Computed values

Q: What does PBEsol+U give for ilmenite nickel(II) titanate (remark: not the ground state)?
A: The max. atomic spin moment m$_s$ is 1.737 μB.
Experiment gives it an ordered moment of 2.25 μB (ilmenite, for Ni).

Task: estimate the r2SCAN meta-GGA result for Fe2TaVO8 [Amm2].
Answer: max. atomic spin moment m$_s$ 4.139 μB and excess enthalpy over a mechanical mixture of Cmcm FeVO$_4$ and Cmcm FeTaO$_4$ 7.144 meV per atom

Q: What does HSE06 hybrid DFT give for Zr6MnTe2 [P-62m]?
A: The max. atomic spin moment m$_s$ is 3.215 μB.

Task: estimate the r²SCAN+D3(BJ) result for V$_{\mathrm{N}}$[0] in cubic Mg$_3$NH$_3$ [Pm$\bar{3}$m] (56-atom cell).
Answer: max. atomic spin moment m$_s$ 0.024 μB

Task: estimate the HSEsol result for a 2D sheet of CrNbSe$_2$S$_2$.
Answer: max. atomic spin moment m$_s$ 2.941 μB

Task: estimate the DFT (PBE) result for tetragonal KMn$_2$As$_2$ [I4/mmm].
Answer: max. atomic spin moment m$_s$ 2.939 μB

Task: estimate the LDA (VWN) result for rhombohedral chromium silicon telluride (CrSiTe$_3$) [R$\bar{3}$].
Answer: max. atomic spin moment m$_s$ 3.104 μB
In the lab, CrSiTe3 (R-3) shows an ordered moment of 2.8 μB (rhombohedral van der Waals layered, single crystal, for Cr, 2 K, isothermal magnetization).

Q: What does r2SCAN meta-GGA give for tetragonal zinc chromite (ZnCr$_2$O$_4$) [I4$_1$/amd]?
A: The max. atomic spin moment m$_s$ is 2.406 μB.